DFT results

crystal  space group  system  method  remark  result  experiment
LaFe4P12  Im-3  Al substituting for Fe, 25% Al  DFT-PBE  -  density of states within about 0.4 eV of the Fermi energy 0.161 states/eV per atom  -
VW2Si6  C2/m  (010) surface, 6.7 Å film  DFT-PBEsol  -  E_vac − EF 4.35 eV  -
(11-20) Al₂NP surface  P3m1, #156  film 8.6 angstroms in thickness  MACE-MPA-0+D3(BJ) (machine-learned potential)  -  γ_surf 0.93 J/m2  -
(100) Sc₃RuC₄ surface  Immm, #71  film 4.9 angstroms in thickness  DFT (LDA)  doubtful: it includes the strain energy of another functional's geometry  γ_surf 2.74 J/m2  -
Au₅CuSn₆  R-3, #148  -  SevenNet-l3i5 (machine-learned potential)  -  bulk modulus B0 71 GPa  -
(010) Mg₂ZnSi₃N₆ surface  Cm, #8  film 9.2 angstroms in thickness  DFT (r2SCAN)  -  IP 4.86 eV  -
(11-20) GaVC₂ surface  R3m, #160  film 9.9 angstroms in thickness  PET-OMat-S (machine-learned potential)  -  γ_surf 1.66 J/m2  -
(010) In₂AlP₃ surface  Imm2, #44  film 6.1 angstroms in thickness  DFT-PBEsol  -  E_vac − E_CBM 4.68 eV  -
WSeS  P-6m2  As substituting for S (site 1 of 2), 1 in 12  DFT (r2SCAN)  doubtful: it includes the strain energy of another functional's geometry  substitution energy 2.09 eV  -
YAlGaN3  Cc  -  DFT-PBE  doubtful: it includes the strain energy of another functional's geometry  ΔH_mix relative to YAl₂N₃ (Cmc21) and YGa₂N₃ (Cmc21) 0.312 meV atom⁻¹  -
Co₁₀AgPd₃  Pm, #6  -  DFT-PBE  -  calculated electronic band gap 0.00 eV  -
(010) NaY₂ScS₄ surface  C2/m, #12  film 9.7 angstroms in thickness  DFT-PBE  -  γ_surf 0.93 J/m2  -
Ag  Fm-3m  (110) surface, 8.6 Å film  PET-OMat-S (machine-learned potential)  -  γ_surf 0.83 J/m2  Ag (Fm-3m): mean surface energy = 1.14 J/m²
cubic cadmium telluride  F-43m, #216  neutral Te-site vacancy (V_Te), cell size N_atoms = 32  HSE06@PBE  -  calculated largest spacing between adjacent energy levels near the Fermi level 1.805 eV; calculated highest occupied to lowest unoccupied eigenvalue gap 1.805 eV  undoped CdTe (cubic, F-43m): band gap = 1.45 eV
(100) RuCuAl₄ surface  I422, #97  film 12.0 angstroms in thickness  PET-OMat-S (machine-learned potential)  -  γ_surf 1.57 J/m2  -
(100) baddeleyite-type titanium dioxide surface  P2₁/c, #14  film 14.1 angstroms in thickness  DFT (r2SCAN)  -  γ_surf 1.33 J/m2  TiO2 (rutile, P42/mnm): mean surface energy = 2.2 J/m² (calorimetry)
AuO₂ (gold dioxide)  I4₁/amd, #141  (001) surface, film 9.5 angstroms in thickness  DFT-PBEsol  -  γ_surf 1.50 J/m2  -
(110) cubic gallium arsenide surface  -  film 10.2 angstroms in thickness  DFT (LDA)  -  calculated electronic band gap 0.73 eV  bulk GaAs (F-43m): band gap = 1.43 eV (bulk)
(0001) hexagonal rubidium arsenide surface  -  film 10.9 angstroms in thickness  DFT (LDA)  doubtful: it includes the strain energy of another functional's geometry  γ_surf 0.25 J/m2  -
beta-titanium trichloride  P6₃/mcm, #193  -  DFT (LDA)  doubtful  density of states within about 0.4 eV of the Fermi energy 0.506 states/eV per atom  -
2H graphite (carbon)  -  nanosheet, 1-layer-thick film  rVV10  -  E_vac − EF 4.28 eV  C (graphene, P63/mmc): work function = 4.34 eV (monolayer, film)
Al2S3  R-3c  -  DFT-PBEsol  -  lattice constant a 6.029 Å; lattice constant c 16.32 Å; D_calc 2.913 g/cm3; average distance from each atom to its closest neighbor 2.373 Å; shortest interatomic distance d_min 2.373 Å  density = 2.36 g/cm³ (γ)
Al5P2As3  Imm2  (100) surface, 4.0 Å film  PET-OMat-S (machine-learned potential)  -  γ_surf 0.62 J/m2  -
TaGe₂ (tantalum digermanide)  P3₂12, #153  neutral Ge-site vacancy (V_Ge), cell size N_atoms = 27  DFT-PBEsol  -  density of states within about 0.4 eV of the Fermi energy 0.327 states/eV per atom  -
ordered Sn₁.₅Ge₀.₅C  P6₃mc, #186  Ga atom occupying a Sn lattice site (Ga_Sn) (next to 4 C), x_Ga = 5.56%  r²SCAN+rVV10  -  density of states within about 0.4 eV of the Fermi energy 0.137 states/eV per atom  -
NbVCO  R3m  (11-20) surface, 9.1 Å film  DFT (r2SCAN)  -  average distance from each atom to its closest neighbor 2.010 Å; height difference between the highest and lowest nuclei in the film 7.987 Å; shortest interatomic distance d_min 1.920 Å  -
Li₂ZnSi₃  Cm, #8  -  DFT-PBE  -  density of states within about 0.4 eV of the Fermi energy 0.168 states/eV per atom  -
α-sodium aluminate  -  neutral Al-site vacancy (V_Al), cell size N_atoms = 52  DFT (LDA)  -  net spin magnetic moment per cell 3 Bohr magnetons; maximum atom-resolved spin moment 0.431 Bohr magnetons  -
Sr₂SnBiP₂  P4mm, #99  -  PET-OMat-S (machine-learned potential)  -  bulk modulus B0 40 GPa  -
η-AuSn4  Ccce  -  DFT-PBEsol  -  ΔEf -0.13 eV atom⁻¹  AuSn4 (phase not stated): formation enthalpy = -9.25 kcal/mol (298.15 K)
Ru₃Ni  Cmc2₁, #36  -  DFT-PBE  -  ΔEf 0.09 eV atom⁻¹  -
(001) ordered Sn₀.₅Si₀.₅O₂ surface  P-42₁m, #113  film 11.9 angstroms in thickness  PW91  -  E_vac − E_CBM 5.16 eV  -